According to r2SCAN, Ge4 O4 Se6 Si1 (I4̄) has a net magnetic moment of 0.0 μB per atom.
At the r2SCAN level, Ga1 La1 O5 Sn1 (Pbam) shows a density of 6.50 g/cm³, an energy above competing phases of 48 meV/atom and a cohesive energy of 5.57 eV/atom.
At the r2SCAN level, N3 Y2 Zr1(011̄2) surface (P3̄m1) shows a surface energy of 1.3 J/m².
At the r2SCAN level, MgSiN2 (Pmc21) shows a shear modulus of 97 GPa and a Young's modulus of 247 GPa. Measurements on MgSiN2 (Pna21) find a shear modulus of 113 GPa (powder) and a Young's modulus of 281 GPa (ceramic).